Calculated properties

Within DFT-LDA, Zr2Hf2C (P-3m1) is found to have a volume of 18.1 Å³/atom.
Within GFN1-xTB (tight binding), Ga4PAs2Sb (I-4) (uniaxial [110] strain of -1%) is found to have an energy relative to the unstrained cell of 0.630 meV/atom and a uniaxial stress, positive in tension of -0.827 GPa.
Within mBEEF, NiPt2Mg (Cmmm) (under +6.75% shear between [010] and [100]) is found to have a net moment of 0.28 μB/atom.
Within PBEsol+DMFT, VMnAs (P4/nmm) is found to have a largest lasting moment of a d shell in the paramagnet of 3.421 μB and a largest instantaneous moment of a d shell of 3.596 μB.
inverse spinel SnCd2O4 (Imma) was studied in DFT (PBEsol), where its lowest optical phonon at the zone centre (negative if imaginary) equals 57.96 cm⁻¹, its mean lattice thermal conductivity at 300 K equals 8.236 W/(m K) and its mean lattice thermal conductivity at 300 K with a single isotope of each element equals 8.356 W/(m K).
Zn2Hg3Te5 (Imm2) was studied in DFT (PBEsol), where its lowest optical phonon at the zone centre (negative if imaginary) equals 21.63 cm⁻¹, its mean lattice thermal conductivity at 300 K equals 1.371 W/(m K) and its mean lattice thermal conductivity at 300 K with a single isotope of each element equals 1.376 W/(m K).
Cd3Y6Al2In (Immm) was studied in DFT (PBEsol), where its density of states within about 0.4 eV of the Fermi level equals 0.681 states/eV per atom, its shear modulus (Hill average) equals 35.72 GPa, its Young's modulus (Hill average) equals 90.85 GPa, its Poisson's ratio (Hill average) equals 0.272, its longitudinal speed of sound in a polycrystal equals 4.397 km/s and its transverse speed of sound in a polycrystal equals 2.462 km/s.
AlB2PAs2 (Imm2) was studied in PET-OMat-S (machine-learned potential), where its bulk modulus equals 108 GPa.
Within optB88-vdW, V2NbHfC4 (P2/m) (fixed HfNbTi2C4 cell) is found to have a density of states within about 0.2 eV of the Fermi level of 0.505 states/eV per atom.
Cr4MoSc (F-43m) was studied in DFT (PBEsol), where its volume equals 13.4 Å³/atom.
Within HSE06 hybrid DFT, Ag2LaGeSi (I4mm) (ε_biax = +2.4% in the (001) plane) is found to have a calculated band gap of 0.00 eV.
Cu2PtNiSr4P4 (Imm2) was studied in GAM, where its volume equals 21.2 Å³/atom.
ULi2O4 (I4/mmm) was studied in MACE-MPA-0 (machine-learned potential), where its energy of formation equals -2.70 eV/atom. Measurements on ULi2O4 (Pnma) find a formation enthalpy of -2.917 eV/atom (298.15 K, solution calorimetry).
Al3GaPAs3 (Amm2) (ε_biax = -3% in the (001) plane) was studied in DFT (PBEsol) (remark: without LO-TO splitting), where its top optical phonon equals 419 cm-1.
Within HSEsol+SOC, AlW2 (I4/mmm) is found to have a calculated band gap of 0.00 eV.
SrSnPbTe3 (Imm2) was studied in r2SCAN+SOC, where its energy of formation equals -0.87 eV/atom.
CaBaAsBr (R-3m) (fixed BaCaSbBr cell) was studied in DSH, where its calculated band gap equals 3.07 eV.
Al5B2P2As5 (R3m) was studied in DFT (PBEsol), where its volume equals 19.5 Å³/atom.
Within DFT (PBEsol), MgCeSn (I4/mmm) (+3% biaxial strain in the (100) plane) is found to have a volume of 27.2 Å³/atom.
Within DFT-LDA, Ru2CaP2 (I4/mmm) (fixed YbRu2P2 cell) is found to have a density of states within about 0.2 eV of the Fermi level of 0.281 states/eV per atom.
Within DFT-LDA, Sc2O2S (Immm) is found to have an energy of formation of -3.38 eV/atom. In experiments on Sc2O2S (hexagonal, P63/mmc), the formation enthalpy is -1828 kJ/mol (298 K).
Within AM05, Ag2PAsO6 (P-1) is found to have a calculated band gap of 0.99 eV.
Within SevenNet-0 (machine-learned potential), FeCuZn6 (P4/mmm) (remark: not the ground state) is found to have a bulk modulus of 104 GPa.
MoPd4 (R-3m) was studied in DFT (PBEsol), where its volume equals 14.7 Å³/atom.